Within GW (G₀W₀@PBE), Al2GaYN4 (Pm) is found to have a calculated band gap of 3.20 eV.
Within LDA, γ-CuTi (P4/nmm) is found to have a volume of 13.4 Å³ per atom. Experiment gives CuTi (P4/nmm) a volume of 14.22 Å³/atom (diffraction).
Ga6InAlN8 (P-42m) (-1% biaxial strain in the (001) plane) was studied in GFN1-xTB (tight binding), where its volume equals 13.2 Å³ per atom.
Al10WNb (R-3) was studied in PBEsol, where its volume equals 15.6 Å³ per atom.
Within AM05, WCoCa2S6 (Fm-3m) (8 GPa) is found to have a calculated band gap of 0.00 eV.
In4SbAs3 (P-43m) was studied in PBE, where its volume equals 31.6 Å³ per atom.
Within LDA, 6H-zinc sulfide is found to have a volume of 18.5 Å³ per atom. Measurements on ZnS (16-layer polytype, P63mc) find a volume of 19.78 Å³/atom (diffraction).
NbTaP2 (P-6m2) was studied in optB88-vdW (remark: without LO-TO splitting), where its highest zone-center phonon equals 391 cm⁻¹.